Simulation summary

Crystal & Symmetry & Case & Method & Remark & Result & experiment \\
\hline
Ag₂SnF₇ & C2/c & - & r2SCAN+rVV10 & - & volume 13.1 Å³ per atom & - \\
(001) Hf₃Co₄Ge₂Si₂ surface & Immm & - & r2SCAN & - & surface energy 1.93 J/m² & - \\
P₄S₆ & P2₁/m & - & DD-r2SCANH & - & excess of the least direct gap over the band gap by DD-r2SCANH 0.14 eV & - \\
RbMgBr₃ & P6₃/mmc & - & r2SCAN+rVV10 & - & magnetic moment 0.00 μB per atom & - \\
(11-1) ScMo₂O₆ surface & P2₁/c & - & r2SCAN & - & surface energy 0.93 J/m² & - \\
Rb₂W₂O₇ & P2₁/c & - & HSE06 & - & theoretical band gap 3.93 eV & - \\
Th₂CuB₁₀ & Pbam & - & r2SCAN & - & formation energy -0.55 eV per atom & - \\
Zn₂TiO₄ & P4₃22 & - & r2SCAN & - & formation energy -2.36 eV per atom & formation enthalpy -1649.8 kJ/mol (tetragonal, 298 K) \\
Fe₅CoGa₂ & Pbam & - & r2SCAN & - & largest atomic moment 2.72 μB; magnetisation 1.72 T; size of the spin polarisation at Fermi level 1 %; lead of parallel spins over the best other order 135 meV per magnetic atom & - \\
(10-10) MnS surface & P6₃/mmc & - & r2SCAN & - & surface energy 0.71 J/m² & - \\
Ge3Te4 & P-3m1 & - & r2SCAN+rVV10 & - & formation energy -0.01 eV per atom & - \\
Fe₅GaGe₂ & I4/mmm & - & r2SCAN & - & volume 12.9 Å³ per atom & - \\
Mn2ZnN & P63/mmc & no spin & r2SCAN & - & theoretical band gap 0.00 eV & - \\
NbCu₂ & P6/mmm & compare: elements & BEEF-vdW & - & formation energy in BEEF-vdW 0.013 eV per atom; spread of the formation energy over BEEF-vdW's ensemble 0.049 eV per atom & - \\
Zn₂Mn₃O₈ & P6₃mc & - & r2SCAN+U & - & magnetic moment 0.69 μB per atom & - \\
CoSnF₆ & R-3 & - & r2SCAN+U & - & density 4.51 g/cm³; energy above competing phases -73 meV/atom & - \\
CdBe₂Se₃ & Cc & - & r2SCAN+rVV10 & - & theoretical least direct gap 2.89 eV & - \\
Fe₈O₉ & P1 & - & HSE06 & - & volume 10.2 Å³ per atom & - \\
CaNiGeN & P4/nmm & - & r2SCAN & - & density 5.23 g/cm³; energy above competing phases -33 meV/atom; cohesive energy 4.59 eV/atom; states at Fermi level 0.26 per eV per atom & - \\
(0001) Sc₆TeO₁₂ surface & R-3 & - & r2SCAN & - & ionization energy 7.01 eV & - \\
GeVF₅ & C2/c & - & r2SCAN+U & the magnetic order is undecided & magnetic moment 0.29 μB per atom & - \\
β-Si₃N₄ & - & - & r2SCAN+rVV10 & - & volume 10.4 Å³ per atom & volume 10.39 Å³/atom (200 K, diffraction) \\
Li₂CuW₂O₈ & P-1 & - & HSE06 & - & theoretical least direct gap 3.85 eV; density 6.75 g/cm³; energy above competing phases 5 meV/atom & - \\
LiMgAlH₆ & R3 & - & r2SCAN & - & bulk modulus 40 GPa & - \\